{"compound": "intermetallic La₂Pd₅Zn₅", "space_group": "#47", "system": "neutral vacant zinc site", "method": "DFT-r2SCAN", "change of the net moment by a vacancy [μB]": 0.00}
{"compound": "α-Dy₂S₃", "method": "a search for surface states (r2SCAN+rVV10)", "remark": "may differ on a face or cut of like energy; 4f levels left out", "theoretical reach of empty surface states into the gap [eV]": 0.00, "theoretical reach of filled surface states into the gap [eV]": 0.01, "theoretical part of the gap that surface states fill [eV]": 0.01}
{"compound": "Cu₃K₂Ge₅O₁₄", "space_group": "#2", "method": "r2SCAN+U", "shear modulus [GPa]": 34, "Young's modulus [GPa]": 87}
{"compound": "LaYPd4", "space_group": "F-43m", "method": "DFT-r2SCAN", "shear modulus [GPa]": 36, "Young's modulus [GPa]": 99}
{"compound": "SiSe₁₅O₃₂", "space_group": "#8", "method": "HSE06+D3", "theoretical band gap with spin-orbit coupling [eV]": 4.38, "density [g/cm³]": 4.26, "energy above competing phases [meV/atom]": 51}
{"compound": "(001) intermetallic TmMg₇ surface", "space_group": "#139", "method": "DFT-r2SCAN", "remark": "on the first side of (001), nearest to Mg", "barrier to splitting gaseous H2 in r2SCAN [eV]": 0.634, "transition-state energy for splitting H2 in r2SCAN [eV]": 0.63}
{"compound": "sodium cadmium telluride Na₂CdTe₂", "space_group": "#72", "method": "r2SCAN+rVV10", "density [g/cm³]": 4.48, "energy above competing phases [meV/atom]": 27, "cohesive energy [eV/atom]": 2.58}
{"compound": "Ge₂SeS", "space_group": "#26", "experimental value": "Ge2SeS (alloy, Pnma): smallest direct gap 1.38 eV (polarised absorption and photoreflectance)", "method": "r2SCAN+rVV10", "theoretical least direct gap [eV]": 1.24}